First-principles data

With DFT-PBEsol, we obtain for a Ge(Sb) center (4-fold site) in β-SbO2 (No. 15) (on 1 of 12 sublattice sites) a cell parameter a of 12.04 angstrom, a b-axis lattice constant of 4.869 angstrom, a lattice constant c of 5.392 angstrom, a mean dopant-site bond length (CN = 4) of 1.942 angstrom and a relative change in volume per atom of -0.294 %.
Calculations on Br substituting for Se in Mg4SSeTe2 (Pm) (1 in 4) with DFT-PBE yield a cell parameter a of 7.679 angstrom, a b-axis lattice constant of 4.379 angstrom, a lattice constant c of 7.550 angstrom, a mean dopant-site bond length (CN = 4) of 2.919 angstrom and a relative change in volume per atom of 1.604 %.
With DFT-PBEsol, we obtain for Sc4AlN5 (Immm) a cell parameter a of 3.103 angstrom, a b-axis lattice constant of 4.439 angstrom and a lattice constant c of 15.50 angstrom.
With DFT-r2SCAN, we obtain for Sn substituting for P (site 1 of 2) in Zn3P2 (Ia-3) (1 in 16) a cell parameter a of 11.42 angstrom, a mean dopant-site bond length (CN = 6) of 2.652 angstrom and a relative change in volume per atom of 2.153 %.
With DFT-PBEsol, we obtain for a S(F) center in rutile-type MnF2 (on 1 of 16 sublattice sites) a cell parameter a of 4.871 angstrom, a lattice constant c of 3.295 angstrom, a mean dopant-site bond length (CN = 3) of 2.250 angstrom and a relative change in volume per atom of 1.346 %.
Calculations on HfTiO4 (No. 12) with DFT-PBE yield a cell parameter a of 12.73 angstrom, a b-axis lattice constant of 3.881 angstrom and a lattice constant c of 6.848 angstrom.
Calculations on a Te(Br) center in RbKBrI (No. 160) (on 1 of 7 sublattice sites) with DFT (LDA) yield a cell parameter a of 4.816 angstrom, a lattice constant c of 23.28 angstrom, a mean dopant-site bond length (CN = 6) of 3.469 angstrom and a relative change in volume per atom of 1.485 %.
Calculations on a Ge(Al) center in Sc3AlN4 (No. 166) (on 1 of 4 sublattice sites) with DFT-PBEsol yield a cell parameter a of 3.096 angstrom, a lattice constant c of 30.33 angstrom, a mean dopant-site bond length (CN = 6) of 2.099 angstrom and a relative change in volume per atom of 0.105 %.
With DFT-r2SCAN, we obtain for KLaZr2O6 (I-42m) a cell parameter a of 5.746 angstrom, a lattice constant c of 8.416 angstrom, a density of 5.456 g cm⁻³, an average distance from each atom to its closest neighbor of 2.203 angstrom and an avg. distance from Zr to its 6 NNs of 2.101 angstrom.
Calculations on a F(N) center (site 1 of 3) in Zr6CN3 (No. 146) (on 1 of 9 sublattice sites) with DFT-PBE yield a cell parameter a of 5.698 angstrom, a lattice constant c of 15.89 angstrom, a mean dopant-site bond length (CN = 6) of 2.406 angstrom and a relative change in volume per atom of 0.894 %.
With DFT-r2SCAN, we obtain for Mg2CdZnO4 (No. 8) a cell parameter a of 20.26 angstrom, a b-axis lattice constant of 3.080 angstrom and a lattice constant c of 5.385 angstrom.
With DFT-PBE, we obtain for a Ga(Sn) center in ZnSnO3 (No. 12) (with 16.7% gallium) a cell parameter a of 11.43 angstrom, a b-axis lattice constant of 3.232 angstrom, a lattice constant c of 8.392 angstrom, a mean dopant-site bond length (CN = 6) of 2.045 angstrom and a relative change in volume per atom of -1.213 %.
With DFT-r2SCAN, we obtain for a P(O) center (site 6 of 6) in InGa3O6 (No. 8) (on 1 of 18 sublattice sites) a cell parameter a of 12.81 angstrom, a b-axis lattice constant of 3.183 angstrom, a lattice constant c of 6.031 angstrom, a mean dopant-site bond length (CN = 3) of 2.285 angstrom and a relative change in volume per atom of 5.500 %.
With DFT-PBE, we obtain for KNbO2S (No. 99) a cell parameter a of 3.847 angstrom and a lattice constant c of 6.396 angstrom.
Calculations on a Te(P) center in GaAl2PAs2 (No. 8) (with 11.1% tellurium) with DFT-r2SCAN yield a cell parameter a of 13.21 angstrom, a b-axis lattice constant of 3.981 angstrom, a lattice constant c of 5.619 angstrom, a mean dopant-site bond length (CN = 4) of 2.665 angstrom and a relative change in volume per atom of 1.240 %.
With DFT-PBE, we obtain for a 2D form of In2Al2Se3Te3 a cell parameter a of 3.981 angstrom, a b-axis lattice constant of 7.103 angstrom and a thickness between the outermost atoms of 7.077 angstrom.
With DFT-PBEsol, we obtain for a Cd(In) center (site 2 of 3) in In3GaAl2Sb6 (No. 8) (with 16.7% cadmium) a cell parameter a of 14.95 angstrom, a b-axis lattice constant of 4.436 angstrom, a lattice constant c of 12.68 angstrom, a mean dopant-site bond length (CN = 4) of 2.759 angstrom and a relative change in volume per atom of -0.676 %.
With DFT-PBE, we obtain for Ba2FeNbO6 (No. 25) (remark: not the ground state) a cell parameter a of 4.027 angstrom, a b-axis lattice constant of 8.425 angstrom, a lattice constant c of 4.027 angstrom, a density of 6.314 g cm⁻³, an average distance from each atom to its closest neighbor of 2.156 angstrom and an avg. distance from Fe to its 6 NNs of 2.088 angstrom.
Calculations on AgP2 (No. 14) with DFT-PBEsol yield a cell parameter a of 6.146 angstrom, a b-axis lattice constant of 5.025 angstrom, a lattice constant c of 7.768 angstrom, a density of 5.131 g cm⁻³, an average distance from each atom to its closest neighbor of 2.285 angstrom and a β (conventional cell) of 113.6 degrees. Experiment gives it a = 6.217, b = 5.059, c = 7.806 Å (on the paper's own axes) and a density of 5.01 g/cm³.
Calculations on HfTi7Si8 (No. 6) with DFT-r2SCAN yield a cell parameter a of 5.027 angstrom, a b-axis lattice constant of 3.646 angstrom and a lattice constant c of 13.12 angstrom.
With DFT-PBE, we obtain for an Al(Sc) center in YScInN3 (No. 107) (on 1 of 5 sublattice sites) a cell parameter a of 3.363 angstrom, a lattice constant c of 13.95 angstrom, a mean dopant-site bond length (CN = 6) of 2.306 angstrom and a relative change in volume per atom of -0.490 %.
Calculations on an As(S) center (3-fold site) in Ag2Ta2S3Te3 (No. 38) (with 11.1% arsenic) with DFT-PBE yield a cell parameter a of 8.429 angstrom, a b-axis lattice constant of 3.555 angstrom, a lattice constant c of 15.07 angstrom, a mean dopant-site bond length (CN = 2) of 2.714 angstrom and a relative change in volume per atom of 0.216 %.
With PBE+D3(BJ), we obtain for BiSeI (Pnma) a cell parameter a of 8.648 angstrom, a b-axis lattice constant of 4.206 angstrom and a lattice constant c of 10.52 angstrom. Measurements on it find a = 8.697, b = 4.221, c = 10.574 Å (293 K, diffraction, on the paper's own axes).
With DFT-PBEsol, we obtain for rutile SnO2 (No. 136) a cell parameter a of 4.769 angstrom and a lattice constant c of 3.212 angstrom. Experiment gives it a = 4.747, c = 3.191 Å (tetragonal).
Calculations on WMoGeSi3 (No. 99) with DFT-PBEsol yield a cell parameter a of 3.225 angstrom, a lattice constant c of 7.917 angstrom, a density of 8.809 g cm⁻³, an average distance from each atom to its closest neighbor of 2.597 angstrom and an avg. distance from Mo to its 10 NNs of 2.638 angstrom.
With DFT-PBEsol, we obtain for a substitutional vanadium impurity at the Hf site in HfTi2N3 (No. 139) (on 1 of 5 sublattice sites) a cell parameter a of 3.038 angstrom, a lattice constant c of 12.87 angstrom, a mean dopant-site bond length (CN = 6) of 2.119 angstrom and a relative change in volume per atom of -2.193 %.
Calculations on a Pb(Ti) center in TiNb2CN2 (No. 164) (on 1 of 4 sublattice sites) with DFT-PBE yield a cell parameter a of 3.175 angstrom, a lattice constant c of 7.704 angstrom, a mean dopant-site bond length (CN = 6) of 2.377 angstrom and a relative change in volume per atom of 5.919 %.
With DFT-PBE, we obtain for a Ni(Cu) center in NaCuSe (No. 67) (doped at 1 in 8, biaxially strained by +0.8% in the (110) plane) a cell parameter a of 5.732 angstrom, a b-axis lattice constant of 5.853 angstrom, a lattice constant c of 6.953 angstrom, a mean dopant-site bond length (CN = 12) of 2.841 angstrom and a relative change in volume per atom of -0.394 %.
With DFT-PBEsol, we obtain for a Cd(Sc) center (site 3 of 3) in YSc5N6 (No. 164) (on 1 of 15 sublattice sites) a cell parameter a of 3.223 angstrom, a lattice constant c of 15.75 angstrom, a mean dopant-site bond length (CN = 6) of 2.401 angstrom and a relative change in volume per atom of 1.048 %.
Calculations on a C(N) center (next to 3 Ti) in Ti3Sn3N8 (No. 174) (with 12.5% carbon) with DFT-PBE yield a cell parameter a of 8.795 angstrom, a lattice constant c of 3.342 angstrom, a mean dopant-site bond length (CN = 3) of 2.025 angstrom and a relative change in volume per atom of 2.592 %.
With PBE+D3(BJ), we obtain for a Sb(Hf) center in HfSnS4 (No. 164) (with 25% antimony) a cell parameter a of 3.663 angstrom, a lattice constant c of 11.58 angstrom, a mean dopant-site bond length (CN = 6) of 2.600 angstrom and a relative change in volume per atom of 1.322 %.
Calculations on a 2D form of InGaSSe with DFT-r2SCAN yield a cell parameter a of 3.821 angstrom, an average distance from each atom to its closest neighbor of 2.497 angstrom, a thickness between the outermost atoms of 4.966 angstrom and an avg. distance from Ga to its 4 NNs of 2.519 angstrom.